Calculations on monoclinic SrP$_{2}$O$_{6}$ [C2] (compare: structure) with DFT (PBEsol) yield a V$_{0}$ (PBEsol) of 14.10 Å³/atom and a PBEsol formation enthalpy ΔH$_{f}$ at 0 K of -2.560 eV atom⁻¹. Measurements on SrP2O6 (phase not stated) find a formation enthalpy of -587.5 kcal/mol, or -2.831 eV/atom (derived from vapour pressure data, Knudsen effusion). Measurements on SrP2O6 (P21/c) find a volume of 13.76 Å³/atom (diffraction).

Calculations on monoclinic Ba$_{2}$TcO$_{3}$(OH)$_{2}$ [P2/m] with r2SCAN meta-GGA yield a net magnetization of 0.00 μB/atom.

Calculations on rock-salt LiBr with r2SCAN0 yield a calculated band gap of 7.47 eV. As measured, it has a band gap of 7.6 eV.

Calculations on rhombohedral KOsO$_{3}$ [R$\bar{3}$] with r2SCAN+rVV10 yield a net magnetization of 0.00 μB/atom.

With r2SCAN+U, we obtain for KNi4F12 [R3] an atomic volume of 14.6 Å³/atom.

With HSE06 hybrid DFT, we obtain for monoclinic InTeCl [P2$_{1}$/c] a calculated direct band gap of 2.61 eV and a calculated energy gap including spin-orbit interaction of 2.39 eV.

Calculations on Cs2SiAs2 [Ibam] with DFT (PBE) yield a net magnetization of 0.00 μB/atom.

With HSE06 hybrid DFT, we obtain for rhombohedral NaHoS$_{2}$ [R$\bar{3}$m] (remark: 4f levels left out) a calculated band gap of 3.14 eV.

Calculations on MnAl$_{2}$O$_{4}$ spinel [Fd$\bar{3}$m] with r2SCAN+U yield an atomic volume of 9.9 Å³/atom.

With r2SCAN meta-GGA, we obtain for monoclinic EuPdGe [P2$_{1}$/c] a calculated density of 8.35 g/cc, a cohesive energy (E$_{coh}$) of 4.22 eV atom⁻¹ and a density of states at the Fermi level of 0.53 per eV per atom.

With r2SCAN meta-GGA, we obtain for rhombohedral FeCo$_{6}$Cu [R$\bar{3}$m] a maximum local magnetic moment of 3.00 Bohr magnetons, a magnetisation μ$_{0M}$ of 1.87 T, an unsigned degree of spin polarisation at E$_{F}$ of 67 % and an energy by which FM order is favored over the best competing order of 196.9 meV per magnetic atom.

With r2SCAN meta-GGA, we obtain for zinc-blende AlP [F$\bar{4}$3m] an atomic volume of 20.6 Å³/atom.

With DFT (PBE), we obtain for tetragonal Ba$_{2}$HfO$_{4}$ [I4/mmm] a calculated density of 7.21 g/cc, a ΔE vs. competing phases of -10 meV/atom and a cohesive energy (E$_{coh}$) of 6.36 eV atom⁻¹.

With G0W0 with the Bethe-Salpeter equation (from r2SCAN), we obtain for rhombohedral RbYO$_{2}$ [R$\bar{3}$m] a G0W0-BSE energy of the first direct exciton of 5.62 eV and a calculated exciton binding energy E$_{b}$ accounted for in the optical band gap of 0.58 eV.

Calculations on FeGaO3 [R3m] with r2SCAN+U yield a maximum local magnetic moment of 3.70 Bohr magnetons, a magnetisation μ$_{0M}$ of 0.00 T and an energy by which FM order is favored over the best competing order of -297 meV per magnetic atom. In the lab, FeGaO3 (Pc2_1n, Pna21) shows an ordered moment of 4.5 μB (for Fe, Fe2 site). In the lab, FeGaO3 (orthorhombic Pc2_1n, Pna21) shows a saturation moment per atom of 0.09 μB (ceramic, 5 K, vibrating sample magnetometry).

With DFT (PBE), we obtain for orthorhombic BaIn$_{2}$Te$_{4}$ [Cccm] an atomic volume of 39.5 Å³/atom.

Calculations on tetragonal Cs$_{2}$PdBr$_{4}$ [I4/mmm] with r2SCAN+rVV10 yield a formation energy per atom of -1.36 eV atom⁻¹.

With r2SCAN meta-GGA, we obtain for Li2BeO2 [Iba2] an atomic volume of 7.7 Å³/atom.

Calculations on AgPbF6 [P-1] with r2SCAN meta-GGA yield an atomic volume of 15.3 Å³/atom.

With r2SCAN+rVV10, we obtain for rhombohedral Tl$_{2}$Y$_{2}$SnS$_{5}$ [R3m] an atomic volume of 25.7 Å³/atom.

With r2SCAN meta-GGA, we obtain for YIrPb [P-62m] a formation energy per atom of -0.67 eV atom⁻¹.

Calculations on TlSbF6 [Fm-3m] with HSE06 hybrid DFT yield a calculated band gap of 5.50 eV.

Calculations on tetragonal CaCoGe [P4/nmm] with r2SCAN meta-GGA yield a maximum local magnetic moment of 1.29 Bohr magnetons, a magnetisation μ$_{0M}$ of 0.00 T, an unsigned degree of spin polarisation at E$_{F}$ of 0.0 % and an energy by which FM order is favored over the best competing order of -94 meV per magnetic atom.

Calculations on KLiFe2O4 [P-62c] with r2SCAN meta-GGA yield a formation energy per atom of -1.84 eV atom⁻¹.